Simulation summary

wurtzite zinc monoxide in P6$_3$mc
functional: GW (G0W0@PBEsol)
calculated E$_{gap}$: 2.0 eV
experimental value: band gap = 3.28 eV (powder, 300 K, photoluminescence)